First-principles data

CdHgS2 (space group Pmc21) was studied in HSE03, where its average volume per atom equals 25.8 Å^3/atom. Y2InGaN4 (space group Amm2) was studied in r2SCAN+D3(BJ), where its average volume per atom equals 15.6 Å^3/atom. Within r²SCAN, ZrCu<sub>2</sub>SiGe (space group Cmcm) is found to have an average volume per atom of 14.8 Å^3/atom. Within vdW-DF3-opt2, Ti<sub>2</sub>CSi (space group Pmc2<sub>1</sub>) is found to have an average volume per atom of 11.8 Å^3/atom. ZnIn<sub>2</sub>SnAs<sub>4</sub> (space group I-42m) was studied in GGA-PBEsol, where its average volume per atom equals 26.6 Å^3/atom. Within rVV10, TlAgS (space group P4/nmm) is found to have an average volume per atom of 24.3 Å^3/atom. Within r²SCAN, Al3PSb2 (space group P3m1) is found to have an average volume per atom of 26.3 Å^3/atom. CdZnHg<sub>2</sub>STe<sub>3</sub> (space group Amm2) was studied in HSE, where its average volume per atom equals 31.2 Å^3/atom. Pt<sub>4</sub>CuAgGa<sub>2</sub> (space group Cmmm) was studied in rev-vdW-DF2, where its average volume per atom equals 14.8 Å^3/atom. Y2ZrScP2 (space group Immm) (+0.8% biaxial strain in the (001) plane) was studied in GGA-PBEsol, where its average volume per atom equals 20.3 Å^3/atom. Within EAM (force field), NiPtCu<sub>8</sub> (space group P4/m) is found to have an average volume per atom of 11.6 Å^3/atom. Within rMS-RPBEl, ω-Nb (space group P6/mmm) (+3% uniaxial strain along [1-100]) is found to have an average volume per atom of 18.4 Å^3/atom. Experimentally, unstrained Nb (Im-3m) has a volume of 18.56 Å³/atom (diffraction). Within GGA-PBEsol, MgCdRh2N2 (space group P4/mmm) is found to have an average volume per atom of 13.3 Å^3/atom. Within r²SCAN, Nb<sub>11</sub>Ru (space group Immm) is found to have an average volume per atom of 17.5 Å^3/atom. BaCu<sub>2</sub>In (space group Pmma) was studied in GGA-PBEsol, where its average volume per atom equals 22.6 Å^3/atom. Al<sub>3</sub>AsSb<sub>2</sub> (space group P3m1) (-0.8% biaxial strain in the (0001) plane) was studied in GGA-PBEsol, where its average volume per atom equals 26.8 Å^3/atom. YAlN<sub>2</sub> (space group P3m1) (-1.5% uniaxial strain along [1-100]) was studied in PET-OMat-S (machine-learned potential), where its average volume per atom equals 14.4 Å^3/atom. Within GGA-PBEsol, Ag<sub>2</sub>InGaTe<sub>4</sub> (space group I-4) (at 8 GPa) is found to have an average volume per atom of 27.7 Å^3/atom. Sb<sub>2</sub>N<sub>2</sub>TeSe (space group P-1) was studied in HSE06+D3(BJ) (remark: doubtful: the cell isn't fully relaxed), where its average volume per atom equals 31.3 Å^3/atom. Within r2SCAN+D3(BJ), Rb<sub>2</sub>CaZnF<sub>6</sub> (space group Fm-3m) is found to have an average volume per atom of 15.4 Å^3/atom. Li<sub>3</sub>GdAs<sub>2</sub> (space group P-3m1) was studied in HSE, where its average volume per atom equals 17.7 Å^3/atom. Within GFN1-xTB (tight binding), Sn2Ge5Pb (space group R3m) is found to have an average volume per atom of 28.6 Å^3/atom. PdNi<sub>3</sub>Si<sub>4</sub> (space group Amm2) (-2% biaxial strain in the (100) plane) was studied in r2SCAN+rVV10, where its average volume per atom equals 11.8 Å^3/atom. Within AM05, Ba<sub>3</sub>MgO (space group Pm-3m) is found to have an average volume per atom of 33.5 Å^3/atom.